Calculated properties

Compound & Space group & System & Method & Remark & Result & observed \\
\hline
ThAl2 & P6/mmm & +2.4% uniaxial strain along [0001], other dimensions held & DFT (r2SCAN) & without LO-TO splitting & highest phonon wavenumber at q = 0 (without LO–TO splitting) 395 1/cm & - \\
NaHSeO$_4$ & P2$_1$/c & cell parameters taken from NaHSO$_4$ & SCAN & doubtful & harmonic average of the effective mass of holes over crystal directions 5.364 m₀ & - \\
TaSbO$_5$ & I4mm & under 3 GPa pressure & SevenNet-0 (machine-learned potential) & - & atomic volume 18.3 Å^3/atom & - \\
Na$_2$Cd$_3$Te$_4$ & P-43m & under 1.5 GPa pressure & PBE+D3(BJ) & - & atomic volume 31.7 Å^3/atom & - \\
SiO$_2$ & I4$_1$/amd & +4.5% (100) biaxial strain & BKS (force field) & - & E$_{strain}$ 57.78 meV atom⁻¹; average of the two in-plane principal stresses (tension taken as positive) 22.41 GPa & - \\
matlockite-type SrFCl & P4/nmm & - & rev-vdW-DF2 & - & harmonic average of the effective mass of holes over crystal directions 1.537 m₀ & - \\
wurtzite BN & - & - & DFT (LDA) & - & modulus of rigidity (Hill average) 402.6 GPa; Hill-averaged Young's modulus 905.5 GPa; elastic tensor component C$_{11}$ 985.3 GPa; elastic tensor component C$_{12}$ 147.1 GPa; elastic tensor component C$_{13}$ 65.47 GPa & BN (cubic, F-43m): shear modulus = 409 GPa (isotropic average); BN (phase not stated): Young's modulus = 33.9 GPa (ceramic, 296 K, hot-pressed, perpendicular orientation) \\
tetragonal CsO$_2$ & - & -1% (001) biaxial strain & DFT (r2SCAN) & - & atomic volume 22.6 Å^3/atom & unstrained CsO2 (I4/mmm): volume = 24.55 Å³/atom (diffraction) \\
MgIn$_2$GeO$_6$ & P-6m2 & under 4 GPa pressure & PET-OMAD-S+D3(BJ) (machine-learned potential) & - & atomic volume 11.4 Å^3/atom & - \\
HfZrN2 & P-6m2 & - & DFT-PBEsol & - & density of states within about 0.2 eV of the Fermi energy 0.273 states/eV per atom & - \\
ScB$_5$P$_6$ & P-62m & cell parameters taken from AlB$_5$P$_6$ & PBE+D3(BJ) & - & calculated band gap 0.00 eV & - \\
wurtzite InP & - & - & DFT (LDA) & - & ΔH$_f$ -0.22 eV/atom & InP (F-43m): formation enthalpy = -88.7 kJ/mol (298 K) \\
HfZr$_3$O$_8$ & P-42m & +2% (001) biaxial strain & DFT-PBEsol & without LO-TO splitting & highest phonon wavenumber at q = 0 (without LO–TO splitting) 678 1/cm & - \\
Co2Ge & Pnma & - & DFT-PBEsol & - & density of states within about 0.4 eV of the Fermi energy 1.066 states/eV per atom; near-E$_F$ spin polarization -15.94 %; largest atomic spin magnetic moment 0.490 μB & - \\
ZrSe$_2$ & Fm-3m & - & DFT (r2SCAN) & doubtful & density of states within about 0.2 eV of the Fermi energy 0.272 states/eV per atom & - \\
KLaAu$_4$O$_8$ & I-4 & +1% (001) biaxial strain & SevenNet-0 (machine-learned potential) & - & atomic volume 15.2 Å^3/atom & - \\
anatase TiO2 & I41/amd & +1% biaxial strain in the (001) plane & GW (G0W0@PBE) & - & calculated band gap 3.45 eV & unstrained TiO2 (anatase, I41/amd): band gap = 3.3 eV \\
Co$_2$PtNi & Pmmm & - & revTPSS & - & density of states within about 0.2 eV of the Fermi energy 0.951 states/eV per atom; average Fermi velocity 3.209 10⁵ m/s; near-E$_F$ spin polarization -67.32 %; largest atomic spin magnetic moment 1.847 μB & - \\
TaNbMo$_2$C$_2$ & P3m1 & - & DFT-PBEsol & - & density of states within about 0.2 eV of the Fermi energy 0.355 states/eV per atom; Drude plasma energy ħω_p averaged over directions 5.215 eV; in-plane Drude plasma frequency 5.040 eV; intraband plasma frequency ω$_p$ (E ∥ c) 5.547 eV; direction-averaged resistivity scaling figure of merit (ρ$_{0λ}$) 11.42 10⁻¹⁶ Ω m²; product of resistivity and electron mean free path in the ab plane 11.98 10⁻¹⁶ Ω m² & - \\
4H-ZnS & P6$_3$mc & +1.2% (0001) biaxial strain & DFT-PBE & - & wavenumber of the lowest-lying optical phonon at the Brillouin zone centre (negative if imaginary) 52.35 1/cm; mean electronic dielectric constant ε$_∞$ 5.901 & unstrained ZnS (zincblende, F-43m): electronic permittivity = 5.35 \\
VSnSe4 & P-3m1 & on the lattice of TaSnSe4 & PBE+D3(BJ) & - & mean NN distance 2.619 Å; average of the 6 shortest interatomic distances from the V site 2.552 Å & - \\
Si$_3$C$_5$ & P-43m & -0.75% (001) biaxial strain & GFN1-xTB (tight binding) & without LO-TO splitting & highest phonon wavenumber at q = 0 (without LO–TO splitting) 838 1/cm & - \\
Ga2S2Te & I41md & - & HSE06@PBE & - & calculated band gap 2.91 eV & - \\
Mg$_2$Cd$_3$O$_5$ & R3m & - & MACE-MPA-0 (machine-learned potential) & - & atomic volume 15.1 Å^3/atom & - \\